First-principles data

TaTiC (space group P3m1, No. 156) by RPBE -> volume 13.8 Å³/atom
PtIn2 (space group I4/mcm, No. 140) by PET-OMat-S (machine-learned potential) -> elastic constant C44 16.61 GPa, Poisson's ratio (Hill average) 0.374, longitudinal speed of sound in a polycrystal 3.323 km/s, transverse speed of sound in a polycrystal 1.490 km/s, elastic Debye temperature 181.0 K
Bi4Se3Te3 (space group Pm, No. 6), (001) plane strained biaxially by +1.5% by PBE+D3(BJ) -> longest distance from Te to its first shell of neighbours 3.345 Å, strain normal to the (001) plane -1.692 %
TiGeO4 (space group Cmmm, No. 65) by MACE-MPA-0 (machine-learned potential) -> volume 10.2 Å³/atom
FeNi4 (space group C2/m, No. 12), +0.8% uniaxial deformation along [100] by CHGNet 0.3.0 (machine-learned potential) -> energy relative to the unstrained cell 0.283 meV/atom, uniaxial stress, positive in tension 1.121 GPa
MgTiGeO5 (space group Amm2, No. 38), (100) plane strained biaxially by +1.5% by rigid-ion Morse (force field) -> volume 11.4 Å³/atom
yttrium niobate (space group P-4m2, No. 115) by DFT-PBE -> volume 11.7 Å³/atom; vs expt.: YNbO4 (C2/c): volume = 12.36 Å³/atom (diffraction)
α-quartz GeO2 (space group P3221), +0.75% uniaxial strain along [1-100] by DFT-PBEsol (remark: without LO-TO splitting) -> highest zone-center phonon frequency 903 cm-1; vs expt.: unstrained GeO2 (P3121): highest zone-centre phonon = 960 cm⁻¹ (Raman)
anti-Ruddlesden-Popper Sr4Sb2O (space group I4/mmm, No. 139) by SevenNet-l3i5 (machine-learned potential) -> volume 31.1 Å³/atom
Ge7C (space group P3m1, No. 156), shear strain of +4.5% between the [0001] and [1-100] directions by DFT-PBEsol -> computed band gap 0.00 eV
CrMoB8 (space group C2/m, No. 12) by DFT-PBEsol -> density 4.959 g/cm³, mean distance to the nearest neighbour 1.825 Å, lattice constant a 7.425 Å, lattice constant b 2.889 Å, lattice constant c 7.401 Å, β of the conventional cell 98.49 °
TaNbW2 (space group C2/m, No. 12), C2/m site ordering, fraction of unlike pairs = 67% by PET-OMAD-S (machine-learned potential) -> bulk modulus 224 GPa
Ge3Sn3N8 (space group R-3m, No. 166), (11-20) plane strained biaxially by +1% by DFT-PBEsol -> hole mass (harmonic mean over directions) 0.696 m_e, energy relative to the unstrained cell 2.936 meV/atom, mean in-plane stress, positive in tension 4.281 GPa
In2AlP3 (space group P3m1, No. 156), (11-20) plane strained biaxially by +1% by HSE06@PBE -> computed band gap 1.60 eV
SrTl (space group Pm-3m, No. 221) by SevenNet-l3i5 (machine-learned potential) -> shear modulus (Hill average) 8.48 GPa, Young's modulus (Hill average) 22.92 GPa, elastic constant C11 33.11 GPa, elastic constant C12 22.10 GPa, elastic constant C44 11.32 GPa, Poisson's ratio (Hill average) 0.352
2H-gallium(III) phosphide, fixed AlP cell by HSE06@PBE -> computed smallest direct gap 2.061 eV; vs expt.: GaP (P63mc): band gap = 2.19 eV (nanostructure, film, 10 K, photoluminescence excitation)
HfSi2O6 (space group C222, No. 21), at 3 GPa by RPBE -> volume 16.9 Å³/atom
ZrTiSi2 (space group Pmn2_1, No. 31), (001) plane strained biaxially by +1% by PET-OMat-S (machine-learned potential) -> volume 16.6 Å³/atom
GaN, sheet by PBE0@PBE -> computed band gap 4.17 eV
YInAlGaO6 (space group R3), +1% biaxial strain in the (0001) plane, other dimensions held by HSE06@PBE -> computed band gap 4.32 eV
hexagonal boron nitride, -1.5% uniaxial deformation along [1-100] by rev-vdW-DF2 -> computed smallest direct gap 3.579 eV; vs expt.: BN (hexagonal (layered), P63/mmc): smallest direct gap = 6.42 eV (film, 300 K, photocurrent excitation spectroscopy)
Al2Ge2O7 (space group C2/c, No. 15) by DFT-PBE -> computed band gap 3.37 eV
stannous oxide (space group Pmn2_1, No. 31), (010) plane strained biaxially by -3% by r2SCAN+rVV10 -> mean electron effective mass 0.31 m_e
Ba2HgZnO4 (space group P4/mmm, No. 123) by HSEsol -> computed smallest direct gap 2.285 eV